First-principles data

| Compound | Symmetry | System | observed | Theory | V/N [A^3/atom] |
|---|---|---|---|---|---|
| Sr<sub>2</sub>LaFe<sub>3</sub>O<sub>9</sub> | P-3m1 | (0001) plane strained biaxially by +1% | - | SevenNet-l3i5 (machine-learned potential) | 12 |
| KAcCl4 | P4/mmm | - | - | PBEsol | 30 |
| MgCd<sub>2</sub>Hg<sub>2</sub>Te<sub>5</sub> | Cm | - | - | PET-OMat-S (machine-learned potential) | 36 |
| Pb<sub>5</sub>HgS<sub>3</sub>Te<sub>3</sub> | P3m1 | - | - | r²SCAN+rVV10 | 29 |
| CuCoF4 | Immm | - | - | PBEsol | 11 |
| beta′-TiNi<sub>2</sub>Al | - | - | - | PET-OMat-S (machine-learned potential) | 13 |
| CoPd<sub>2</sub>IrGe<sub>8</sub> | C2 | under 3 GPa pressure | - | r2SCAN | 16 |
| C<sub>20</sub>H<sub>18</sub> | C2 | under 3 GPa pressure | C20H18 (C2) at ambient pressure: volume = 9.16 Å³/atom (130 K, diffraction) | rVV10 | 8 |